1. trigonal Na2SO (space group No. 157), +1% biaxial strain in the (0001) plane: DFT (PBE) cell volume per atom 18.3 Å^3/atom
2. FeSb2S4 (space group Pnma): PET-MAD-S 1.6 (machine-learned potential) cell volume per atom 20.4 Å^3/atom [experiment: volume 21.65 Å³/atom (diffraction)]
3. GeSnSTe (space group P4/mmm): r²SCAN+SOC cell volume per atom 25.9 Å^3/atom
4. tetragonal BNO4 (space group No. 82): SevenNet-0+D3(BJ) (machine-learned potential) cell volume per atom 8.5 Å^3/atom
5. rhombohedral ordered Mg0.5Cd0.5S (space group No. 166): SevenNet-l3i5 (machine-learned potential) cell volume per atom 19.5 Å^3/atom
6. trigonal Fe6SnGe2Si3 (space group No. 156): PET-OMat-S (machine-learned potential) cell volume per atom 14.1 Å^3/atom
7. B1 zinc telluride: PBEsol+SOC cell volume per atom 22.7 Å^3/atom [experiment: ZnTe (F-43m): volume 28.22 Å³/atom (diffraction)]
8. Hg2SeTe (space group P3m1): DFT (PBEsol) cell volume per atom 31.8 Å^3/atom
9. orthorhombic zirconium monosilicide (space group No. 65): optB88-vdW cell volume per atom 18.6 Å^3/atom [experiment: ZrSi (Cmcm): volume 17.49 Å³/atom (diffraction)]
10. ScVSi2 (space group Pmma), at 5 GPa: MACE-MPA-0 (machine-learned potential) cell volume per atom 14.2 Å^3/atom
11. Mg (space group Im-3m): MEAM (force field) cell volume per atom 22.8 Å^3/atom [experiment: Mg (P63/mmc): volume 23.79 Å³/atom (diffraction)]
12. wurtzite SnC (space group P63mc): MACE-MPA-0 (machine-learned potential) cell volume per atom 16.3 Å^3/atom
13. monoclinic IrCoNi2Si4 (space group No. 6), -2.4% biaxial strain in the (001) plane: GFN1-xTB (tight binding) (remark: doubtful: it relaxed to a cell whose proportions differ from the given one's by over 8%) cell volume per atom 13.4 Å^3/atom
14. orthorhombic ordered Sn0.375Si0.625 (space group No. 35): GFN1-xTB (tight binding) cell volume per atom 24.5 Å^3/atom
15. Rb2KBiF6 (space group Fm-3m): PET-OMat-S (machine-learned potential) cell volume per atom 22.4 Å^3/atom [experiment: volume 20.56 Å³/atom (diffraction)]
16. NiO (space group R-3m): SevenNet-l3i5 (machine-learned potential) cell volume per atom 9.4 Å^3/atom [experiment: NiO (Fm-3m): volume 9.12 Å³/atom (diffraction)]
17. tetragonal ordered SrHf0.5Ti0.5O3 (space group No. 99): DFT (PBE) cell volume per atom 13.3 Å^3/atom
18. KNaZn2F6 (space group Fm-3m), +3% uniaxial strain along [001]: DFT (PBE) cell volume per atom 13.9 Å^3/atom
19. β-lithium antimonide, -2.4% biaxial strain in the (111) plane: DFT (PBE) cell volume per atom 16.7 Å^3/atom [experiment: unstrained Li3Sb (Fm-3m): volume 17.64 Å³/atom (diffraction)]
20. trigonal ordered InP0.5Sb0.5 (space group No. 156): DFT (PBE) cell volume per atom 31.3 Å^3/atom
21. Tm2LaNi2Sn7 (space group Cmmm): DFT (PBE) cell volume per atom 23.9 Å^3/atom
22. hexagonal zirconium monocarbide (space group No. 186), -3% biaxial strain in the (0001) plane: PET-MAD-S 1.6 (machine-learned potential) cell volume per atom 16.0 Å^3/atom [experiment: unstrained ZrC (Fm-3m): volume 12.98 Å³/atom (298 K, diffraction)]
23. ZrCo2 (space group Fd-3m), +1.5% biaxial strain in the (001) plane: DFT (PBEsol) cell volume per atom 13.4 Å^3/atom [experiment: unstrained ZrCo2 (Fd-3m): volume 13.89 Å³/atom (diffraction)]
24. trigonal RuMoN2 (space group No. 156): DFT (PBE) cell volume per atom 10.3 Å^3/atom
25. cubic PbSn (space group No. 221): WC cell volume per atom 28.1 Å^3/atom
26. orthorhombic Ba3SmV2O8 (space group No. 38): PBE+U cell volume per atom 14.9 Å^3/atom
27. anti-K2NiF4-type Ca4Sb2O, -0.8% biaxial strain in the (001) plane: CHGNet 0.3.0 (machine-learned potential) cell volume per atom 25.5 Å^3/atom [experiment: unstrained Ca4Sb2O (I4/mmm): volume 25.53 Å³/atom (diffraction)]
28. orthorhombic ordered W0.25Mo0.75C (space group No. 25), +2.4% biaxial strain in the (001) plane: DFT (r2SCAN) cell volume per atom 10.8 Å^3/atom
29. AlB2-type scandium diboride, -1% uniaxial strain along [11-20]: DFT (PBEsol) cell volume per atom 9.8 Å^3/atom [experiment: unstrained ScB2 (P6/mmm): volume 10.08 Å³/atom (diffraction)]
30. YLi2B2C (space group I4/mmm): DFT (PBEsol) cell volume per atom 12.5 Å^3/atom
31. orthorhombic WHfS4 (space group No. 65): DFT (PBEsol) cell volume per atom 20.0 Å^3/atom
32. orthorhombic TiWAs2 (space group No. 44), -1% biaxial strain in the (010) plane: PET-OMat-S (machine-learned potential) cell volume per atom 16.5 Å^3/atom